Simulation summary

HSE gives Sr6ScCr(BO3)6 (space group No. 148) a calculated energy band gap of 5.46 eV.
r²SCAN gives Co2TaGa (space group Fm-3m) a volume of 12.9 Å³/atom. Experimentally, Co2TaGa (Fm-3m) has a volume of 12.99 Å³/atom (diffraction).
a search for hops corrected in HSE06 (with a learned potential, which alone relaxed some or all structures) gives Zr2SnO6 (space group No. 12) (ion: O, by: vacancy, directions: 3) (remark: here with no correction for the supercell's size) an O vacancy migration barrier for 3D diffusion (HSE06) of 1.37 eV.
a search for surface states (r2SCAN) predicts that spinel MgRh2O4 has a calculated surface Eg with a semi-local functional of 0.81 eV.
RPBE predicts that the (110) surface of CsCl-type IrGa (space group Pm-3m) (slab: large) has an adsorption energy of CO calculated with the RPBE functional of -1.683 eV.
HSE gives NaCl-type cadmium sulfide a calculated energy band gap of 1.23 eV. In the lab, CdS (wurtzite, zincblende) shows a band gap of 2.42 eV (300 K, direct).
r²SCAN predicts that CaMg6Ga2 (space group No. 166) has a volume of 24.4 Å³/atom.
r2SCAN+U gives the (10-10) surface of wurtzite ZnO (space group P63mc) an ionization potential (IP) of 5.87 eV. In experiments on it, the ionisation energy is 7.82 eV ((10-10) face).
HSE06, as a correction to r2SCAN+rVV10 gives the (010) surface of RbCuThTe3 (space group Cmcm) (against: InP) an ionization energy (HSE06) of 3.43 eV and an E_vac − EC (HSE06) of 1.75 eV.
r²SCAN predicts that a TiW3(112) slab (space group No. 71) has a γ_surf of 3.09 J m⁻².
r2SCAN+rVV10 gives antiperovskite Sr3PbO (space group No. 221) a compression modulus of 49 GPa.
HSE06+D3 gives Li2SnTeO6 (space group No. 34) a magnetization M of 0.00 Bohr magnetons per atom.
r²SCAN predicts that Hf2ZrN (space group No. 65) has a heat of formation of -1.04 eV/atom.
an estimate of Ce³⁺'s light (PBEsol ΔSCF and a learned potential's force constants, scaled to measurement) predicts that BaY2Si2O7F2 (space group No. 2) has an estimated Ce³⁺ 5d→4f emission energy of 3.40 eV.
DD-r2SCANH with spin-orbit coupling predicts that thallium(I) oxide (Tl2O) (space group No. 166) has a calculated energy band gap of 1.11 eV.
r2SCAN+rVV10 gives RbErS2 (space group No. 166) a density of 5.00 g cm⁻³ and a ΔE vs. competing phases of -112 meV per atom.
r²SCAN gives AlMoO4 (space group No. 65) a volume of 9.9 Å³/atom.
r²SCAN gives V4SiSb2 (space group No. 140) a maximum on-site magnetic moment of 1.50 μB, a μ0M of 0.00 T, an abs(P(EF)) of 0.00 % and an energy gain of the FM state over the most stable alternative spin configuration of -91 meV per magnetic atom.
the study of adsorption in BEEF-vdW (on RPBE's structures) predicts that the (100) surface of A15 Mo3Ga (space group Pm-3n) has a BEEF-vdW ensemble standard deviation of the CO adsorption energy of 0.15 eV.
HSE predicts that Ruddlesden–Popper NaLaTiO4 has a calculated direct band gap of 4.37 eV and a calculated Eg (with SOC) of 4.25 eV.
HSE gives Mg14HgFeSi8O32 (space group No. 2) (carriers: electrons) (remark: without spin-orbit coupling) a HSE06 minimum same-k energy spacing from the lowest conduction band to the next near the conduction band minimum (up to 5 eV) of 0.90 eV.
r2SCAN+rVV10 gives CaCr4C4 (space group No. 87) a volume of 10.7 Å³/atom.
r²SCAN predicts that the (011) surface of Mo3Ir5 (space group Amm2) has a γ_surf of 3.07 J m⁻².
r²SCAN predicts that Y12Cu5In (space group Immm) has a calculated energy band gap of 0.00 eV.